formula, symmetry, case, expt., theory, remark, result
CaAg3F6, No. 65, -, -, r²SCAN, the magnetic order is undecided, total magnetic moment per atom 0.0 μ_B/atom
K2CN2 (potassium cyanamide), No. 12, -, -, HSE, -, calculated energy band gap 4.6 eV
MnFe5Al2, No. 115, -, -, r²SCAN, -, cell volume per atom 13 Å³ per atom
YBe3N3, No. 223, -, -, r²SCAN, -, formation energy from the elements -1.1 eV atom⁻¹
DyCo2B2 (116) surface, No. 139, no spin, -, r²SCAN, -, surface energy 2.3 J m-2
RbPt2IrSe6, No. 193, -, -, r2SCAN+rVV10, -, cell volume per atom 29 Å³ per atom
TiPtAl, No. 62, no spin, -, r²SCAN, -, formation energy from the elements -1.0 eV atom⁻¹
HoScOs4 (10-10) surface, No. 186, -, -, r²SCAN, -, surface energy 2.5 J m-2
Sc2Hf3Ir3Cu2Sn2Sb3, No. 44, -, -, r²SCAN, -, cell volume per atom 20 Å³ per atom
Y2Ni2Sn (011) surface, No. 71, no spin, -, r²SCAN, -, workfunction 3.0 eV
CsBaTi5NbBi4Sb4, No. 42, -, -, r2SCAN+rVV10, -, cell volume per atom 26 Å³ per atom
TiGe23N32, No. 215, -, -, r2SCANh, -, calculated band gap including spin-orbit coupling 3.30 eV; density 6.52 g/cm3; ΔE vs. competing phases 132 meV atom⁻¹
V3S4, C2/m, -, volume = 15.62 Å³/atom (diffraction), r²SCAN, -, cell volume per atom 17 Å³ per atom
Ti3Al7, No. 115, -, -, r²SCAN, -, formation energy from the elements -0.5 eV atom⁻¹
fergusonite holmium niobate, -, -, -, r²SCAN, -, formation energy from the elements -3.5 eV atom⁻¹
LiAlTe2 (lithium aluminum telluride), No. 122, -, -, HSE06+D3, -, total magnetic moment per atom 0.0 μ_B/atom
CuAlSn2P4, I-4, neutral Cu vacancy, -, r²SCAN, -, vacancy-induced change in total magnetic moment 0.00 μ_B
BiFeO4, I41md, -, -, r2SCAN+U+rVV10, -, bulk modulus K 175 GPa
Hf2TiO6, Cc, -, -, r²SCAN, -, bulk modulus K 196 GPa
KBC7, No. 47, -, -, r²SCAN, -, total magnetic moment per atom 0.0 μ_B/atom
TlScSiSeS3, P21, -, -, r²SCAN, -, bulk modulus K 31 GPa
zincblende Ge0.5Si0.5, No. 216, -, "Ge0.5Si0.5 (alloy, amorphous): optical gap = 1.43 eV (film, hydrogenated a-Si,Ge:H, about 50 at.% Ge, magnetron sputtered, Tauc plot)", G0W0 with spin-orbit coupling, -, calculated energy band gap 1.2 eV
Cs2Mg2CoSb3O12, P-1, -, -, r²SCAN, -, calculated energy band gap 2.0 eV
LuScPd, P-62m, interstitial H, -, r²SCAN, -, binding energy of a single interstitial H atom 0.66 eV; excess volume of the cell with one added H atom over the pristine cell 0.7 Å³; net spin moment change of the simulation cell after inserting one hydrogen atom 0.86 μ_B
Fe4Pt3Au, I4/mmm, (112) surface, -, r²SCAN, -, surface energy 1.9 J m-2
Ni2Ga3 (01-11) surface, No. 164, -, -, r²SCAN, -, r²SCAN adsorption energy E_ads of molecularly adsorbed H2O -0.47 eV
KSc3Zr2S6, R-3m, -, -, r²SCAN, -, shear modulus μ 46 GPa; elastic modulus 118 GPa
BeCoAlO4 (201) surface, No. 62, no spin, -, r²SCAN, may be polar, surface energy 2.2 J m-2
2H-tin disulfide, No. 164, -, band gap = 2.31 eV, HSE, -, calculated energy band gap 2.3 eV
Mn3N (010) surface, No. 65, -, -, RPBE, -, H adsorption energy (RPBE) -0.24 eV; adsorption energy of OH calculated with the RPBE functional -0.04 eV; H adsorption energy minus OH adsorption energy (RPBE) -0.20 eV
Na2Lu4Si8PN17, No. 8, -, -, DD-r2SCANH with spin-orbit coupling, -, calculated energy band gap 4.5 eV
Li4Zr9N12, No. 12, -, -, r²SCAN, -, formation energy from the elements -1.7 eV atom⁻¹